hexagonal BaCuGa in P-6m2 (on the lattice of BaPdGa) was studied in SevenNet-l3i5 (machine-learned potential) (remark: without LO-TO splitting), where its highest optical phonon frequency at Γ equals 120 cm^-1.
Within optB88-vdW, trigonal Sb2S3 in P-3m1 is found to have a volume per atom of 26 Å³/atom. Experiment gives Sb2S3 (Pnma) a volume of 24.33 Å³/atom (225 K, diffraction).
Within PET-OMat-S (machine-learned potential), tetragonal BaPtZn2Ga in I4mm (remark: without LO-TO splitting) is found to have a highest optical phonon frequency at Γ of 154 cm^-1.
Within GGA-PBEsol, hexagonal Mo3Rh2Pt in P-6m2 (on the lattice of Mo3Rh2Ni) is found to have a lowest zone-center optical phonon frequency (negative if imaginary) of 76.93 cm^-1.
TiTa5C3 in R3 was studied in r²SCAN, where its electronic DOS in a window of about ±0.2 eV centered on the Fermi energy equals 0.404 states/eV per atom.
Within GGA-PBEsol, monoclinic ordered Ba0.5Sr0.5LaI5 in C2 is found to have an ε∞ (isotropic average) of 5.517 and an isotropically averaged refractive index n(λ → ∞) of 2.349.
Within MACE-MPA-0 (machine-learned potential), HgYOSe in C2 (remark: doubtful; without LO-TO splitting) is found to have a highest optical phonon frequency at Γ of 497 cm^-1.
Within HSE, trigonal BaCo2F6 in P-31m (+1.6% uniaxial strain along [11-20]) is found to have a volume per atom of 16 Å³/atom.
Within HSE, orthorhombic K2InLiTeSe in I212121 is found to have a volume per atom of 32 Å³/atom.
Within r2SCAN+SOC, tetragonal EuAgSeF in P4/nmm (+3% uniaxial strain along [110], other dimensions held) is found to have an electronic DOS in a window of about ±0.2 eV centered on the Fermi energy of 1.336 states/eV per atom, a maximum atom-resolved spin moment of 6.520 Bohr magnetons and a maximum absolute m_orb over all atomic sites of 0.175 Bohr magnetons.
Within PET-OMat-S (machine-learned potential), delta-WN (+3.6% shear strain between [1-100] and [11-20]) is found to have an E_strain of 9.092 meV per atom and a shear stress of 7.367 GPa.
Within GGA-PBEsol, trigonal Cu2Ga3 in P-3m1 is found to have a lowest zone-center optical phonon frequency (negative if imaginary) of 88.81 cm^-1.
Within GGA-PBEsol, Ba2SeH2 in I4/mmm is found to have a Debye temperature ΘD from the average sound velocity of 222.3 K.
orthorhombic HfTa2W3 in Cmm2 was studied in HSE, where its electronic DOS in a window of about ±0.2 eV centered on the Fermi energy equals 0.719 states/eV per atom.
trigonal BaHfV2O8 in P-3m1 was studied in HISS+SOC (remark: without LO-TO splitting), where its highest optical phonon frequency at Γ equals 1035 cm^-1.
hexagonal Zr4GaGeC2 in P-6m2 was studied in AM05, where its enthalpy of formation equals -0.8 eV/atom.